Within DFT-HSE06, monoclinic ordered CuInSe1.5S0.5 (C2) is found to have a κL along a at 300 K (HSE06, BTE) of 5.94 W/mK, a HSE06-BTE κl ∥ b at 300 K of 5.44 W/mK, a HSE06 κph(300 K) along the crystallographic c axis from the Peierls–Boltzmann equation of 5.29 W/mK, a Λ50 at 300 K (phonon BTE, HSE06) of 214.5 nm, an average lattice thermal conductivity without isotope scattering at 300 K from the Boltzmann transport equation using HSE06 of 5.62 W/mK and a 4ph share of the total scattering rate of heat-carrying phonons at 300 K (HSE06 phonon BTE) of 16.2 %.

Within DFT-r2SCAN, the (110) surface of AgGa3 (Pm-3m) is found to have a γ_surf of 0.40 J/m².

Cu4Pt3O8 (R-3m) was studied in r2SCAN+U, where its volume per atom equals 12.5 Å3/atom.

Ta5SiSb2 (I4/mcm) was studied in r2SCAN+rVV10, where its total magnetic moment per atom equals 0.00 μ_B/atom.

Within HSE06 with spin-orbit coupling where it matters, over all directions, orthorhombic calcium titanium sulfide (Ca2TiS4) (Pbam) (carriers: electrons) is found to have an average electron effective mass of 0.96 m_0.

rhombohedral potassium barium telluride (K2Ba2Te3) (R-3m) was studied in r2SCAN+rVV10, where its total magnetic moment per atom equals 0.00 μ_B/atom.

perovskite CaH3Ni was studied in DFT-r2SCAN, where its G-modulus equals 60 GPa and its E-modulus equals 151 GPa.

Within DFT-HSE06, orthorhombic cesium bismuth antimonide (Cs2BiSb) (P2_12_12_1) is found to have a calculated band-gap energy of 0.95 eV.

La2Ti2SiO9 (C2/m) was studied in DD-r2SCANH with spin-orbit coupling, where its calculated band-gap energy equals 5.01 eV.

orthorhombic P2PbS6 (Fdd2) was studied in DD-r2SCANH with spin-orbit coupling, where its calculated band-gap energy equals 2.82 eV.

2H-Ge0.5Si0.5 (temperature: 300) was studied in DFT-PBEsol, where its largest eigenvalue of the κl tensor at 300 K (Peierls–Boltzmann equation, DFT-PBEsol) equals 98.02 W/mK, its average lattice thermal conductivity of the isotopically pure crystal at 300 K (BTE, PBEsol) equals 118.98 W/mK, its four-phonon scattering fraction for heat-carrying phonons at 300 K (BTE, PBEsol) equals 16.7 %, its thermal-conductivity-weighted median phonon mean free path Λ50 at 300 K (Boltzmann transport, PBEsol) equals 847.6 nm, its phonon thermal conductivity in the a direction at 300 K from the BTE with PBEsol force constants equals 98.02 W/mK and its κL along b at 300 K (BTE, PBEsol) equals 98.02 W/mK.

Within DFT-r2SCAN, hexagonal FO2V (P6_3/m) is found to have a volume per atom of 14.4 Å3/atom.

a (110)-oriented tetragonal AgAl2In4Li5Te12 surface (I-4) was studied in DFT-r2SCAN (remark: perhaps lowered by a distortion), where its γ_surf equals 0.38 J/m².

Within DFT-r2SCAN, tetragonal strontium iron niobium oxide (Sr3Fe2Nb4O11) (P4/mmm) (wavelength: 633, thickness: 10) is found to have a b* color value (+ yellow, − blue) of 9, a C* (CIE L*C*h) of 9, a flat-surface absorptance averaged over the solar spectrum of 67 %, a visible light transmittance of a film 10 nm thick of 67 %, a hyperbolic window width ΔE of 0.14 eV and a difference in reflectivity between polarization directions at a wavelength of 633 nm of 15 points.

Within r2SCAN+rVV10, trigonal PoTe2 (P-3m1) is found to have a bulk modulus B of 24 GPa.

YScSi2O4N2 (C2/c) was studied in DFT-HSE06, where its calculated direct gap Eg^dir equals 5.09 eV and its bandgap calculated with spin–orbit coupling (SOC) equals 4.85 eV.

Within Boltzmann transport with scattering in proportion to the density of states (r2SCAN's bands fitted to HSE06's, with spin-orbit coupling), BaCeAs2 (R-3m) (temperature: 600, bands: hse06, doping: 21) is found to have a thermopower at 600 K for electron doping of 10²¹ cm⁻³ in the DOS scattering model of -156 μV/K and a Seebeck coefficient at 600 K and a hole concentration of 10²¹ cm⁻³ with a scattering rate proportional to the density of states of 21 μV/K.

stannite Cu2SiTe4Zn (I-42m) (temperature: 300) was studied in DFT-r2SCAN, where its largest principal value of the r2SCAN BTE lattice thermal conductivity tensor at 300 K equals 8.97 W/mK, its directionally averaged lattice thermal conductivity κl at 300 K for a monoisotopic composition (Peierls–Boltzmann equation, r2SCAN) equals 8.58 W/mK, its four-phonon (4ph) share of scattering among the phonons responsible for heat transport at 300 K from the Peierls–Boltzmann equation in r2SCAN equals 14.9 %, its MFP below which phonons contribute 50% of κ_lat at 300 K (r²SCAN, BTE) equals 139.8 nm, its lattice contribution to the thermal conductivity along a at 300 K (Boltzmann transport, r2SCAN functional) equals 8.97 W/mK and its phonon thermal conductivity along b at 300 K from r²SCAN Boltzmann transport calculations equals 8.97 W/mK.

hexagonal scandium aluminum carbide (ScAl3C3) (P6_3/mmc) was studied in r2SCAN+rVV10, where its volume per atom equals 11.5 Å3/atom. Experimentally, it has a volume of 11.68 Å³/atom (diffraction).

Within DFT-r2SCAN, trigonal bismuth rhodium oxide (Bi3Rh3O11) (P-3m1) is found to have a theoretical density of 8.91 g/cm^3, a formation energy ΔEcp relative to the most competing phases of 102 meV atom⁻¹, an atomization energy per atom of 4.18 eV/atom and a DOS at the Fermi level of 0.49 per eV per atom.

Within perturbation theory (r2SCAN), tetragonal ordered AgGa0.5Al0.5Te2 (I-4) (temperature: 600, bands: hse06, carriers: electrons, doping: 19) is found to have an electronic relative permittivity εel provided to AMSET of 8.7.

Within DFT-r2SCAN, triclinic ordered CdGe0.5Si0.5AsP (P1) is found to have an E_f of -0.20 eV/atom.

Cu3Au3Nb2Te8 (R3m) (temperature: 300) was studied in Boltzmann equation in r2SCAN, where its r2SCAN BTE lattice thermal conductivity at 300 K, averaged over x, y and z equals 1.99 W/mK, its lowest principal lattice thermal conductivity at 300 K from the phonon Boltzmann equation with r2SCAN force constants equals 1.94 W/mK, its κL,max/κL,min at 300 K (r2SCAN, BTE) equals 1.07, its mean ratio of phonon line width to phonon frequency at 300 K (DFT-BTE, r2SCAN) equals 2.55 % and its off-diagonal fraction κOD/κL at 300 K (BTE, r2SCAN) equals 2.54 %.

Within r2SCAN, static, by perturbation theory, ScAl3(BO3)4 (R32) is found to have a maximum static SHG coefficient for parallel polarizations of 3.13 pm/V and a powder-averaged static SHG coefficient of 2.16 pm/V.